MoWS₃Se (space group P3m1), neutral selenium-on-sulfur antisite defect (site 2 of 3), supercell of 24 atoms by PBE+D3(BJ) → calculated largest gap near EF 0.709 eV, calculated electronic gap between occupied and empty levels 0.709 eV
Mo₄S₄Se₃Te (space group Pm), substitutional niobium impurity at the molybdenum site (next to 5 S and 1 Se), 25% Nb-doped by LDA → calculated largest gap near EF 0.271 eV, calculated electronic gap between occupied and empty levels 0.000 eV
NiN₂O₆ (space group Pa3̄), neutral vacancy on the nitrogen sublattice, supercell of 36 atoms by PBE → calculated largest gap near EF 0.579 eV, calculated electronic gap between occupied and empty levels 0.252 eV
HfZrTi2O8 (space group Pmm2) by PBEsol → calculated largest gap near EF 1.970 eV, calculated electronic gap between occupied and empty levels 1.970 eV
ordered Cd₀.₈Hg₀.₂S (space group Cm) by PW91 → calculated largest gap near EF 0.490 eV, calculated electronic gap between occupied and empty levels 0.490 eV
body-centered tetragonal zinc oxide by LDA → calculated largest gap near EF 0.769 eV, calculated electronic gap between occupied and empty levels 0.769 eV [experimental value: ZnO (phase not stated): band gap 3.44 eV (4 K, direct)]
alpha-LiAlO2 (space group R-3m) by SCAN → calculated largest gap near EF 7.330 eV, calculated electronic gap between occupied and empty levels 7.330 eV
Ga4AlAs5 (space group Cm), neutral As vacancy (site 3 of 5), 30-atom cell by PBE+D3 → calculated largest gap near EF 0.615 eV, calculated electronic gap between occupied and empty levels 0.000 eV [experimental value: Al0.2Ga0.8As (alloy, F-43m): band gap 1.7 eV (film, host layers of quantum well solar cell)]
Al₂GaN₃ (space group P3m1), substitutional cadmium impurity at the gallium site, substituted fraction x = 1/4 by PBEsol → calculated largest gap near EF 2.011 eV, calculated electronic gap between occupied and empty levels 0.000 eV [experimental value: Al2GaN3 (alloy, P63mc): band gap 4.87 eV (film, optical transmittance and reflectance)]
cristobalite-type germanium dioxide (space group P4₁2₁2), substitutional gallium impurity at the germanium site, 25% Ga-doped by PBE+D3 → calculated largest gap near EF 3.209 eV, calculated electronic gap between occupied and empty levels 0.000 eV [experimental value: undoped GeO2 (amorphous): optical gap 5.63 eV]
1T-hafnium disulfide (space group P3̄m1), neutral vacancy on the sulfur sublattice, +3% biaxial strain in the (0001) plane, 27-atom supercell by HSE03 → calculated largest gap near EF 1.616 eV, calculated electronic gap between occupied and empty levels 0.145 eV [experimental value: undoped HfS2 (P-3m1): band gap 1.96 eV]
antifluorite magnesium silicide, neutral vacancy on the magnesium sublattice, supercell of 24 atoms by HSE06 (remark: doubtful: the moment doesn't fit the electron count, so bands are partly filled on this k-mesh) → calculated largest gap near EF 0.482 eV, calculated electronic gap between occupied and empty levels 0.000 eV, total magnetization of the cell 0.750 Bohr magnetons, maximum local spin moment 0.066 Bohr magnetons [experimental value: undoped Mg2Si (antifluorite, Fm-3m): band gap 0.77 eV (0 K, indirect)]
Ti₅SiN₈ (space group I4̄), neutral vacancy on the titanium sublattice (site 1 of 2), supercell of 28 atoms by PBE (remark: doubtful: the moment doesn't fit the electron count, so bands are partly filled on this k-mesh) → calculated largest gap near EF 1.143 eV, calculated electronic gap between occupied and empty levels 0.000 eV
GaBAsSb (space group R3m), neutral vacancy on the arsenic sublattice, supercell of 28 atoms by PBEsol → calculated largest gap near EF 0.426 eV, calculated electronic gap between occupied and empty levels 0.000 eV
ordered W₀.₇₅Mo₀.₂₅S₂ (space group Pmm2), neutral molybdenum-on-tungsten antisite defect (site 1 of 3), supercell of 24 atoms by r2SCAN → calculated largest gap near EF 0.914 eV, calculated electronic gap between occupied and empty levels 0.914 eV [experimental value: W0.75Mo0.25S2 (alloy, P63/mmc): band gap 2.27 eV (1 layer, 300 K, scanning tunnelling spectroscopy)]
TaGaCd₂P₄ (space group Pmm2) by HSE03 → calculated largest gap near EF 0.551 eV, calculated electronic gap between occupied and empty levels 0.551 eV